Computed values

With GW (G₀W₀@HSE06), we obtain for GaAl4As4Sb in I-4m2, No. 119 a calculated minimum direct energy gap of 1.863 eV.

Calculations on zinc-blende BAs (uniaxial ε_[001] = +2%, ε⊥ = 0) with evGW0@r2SCAN yield a calculated minimum direct energy gap of 4.187 eV. When unstrained BAs (zinc blende, F-43m) is measured, the smallest direct gap is 4.12 eV (300 K, spectroscopic ellipsometry).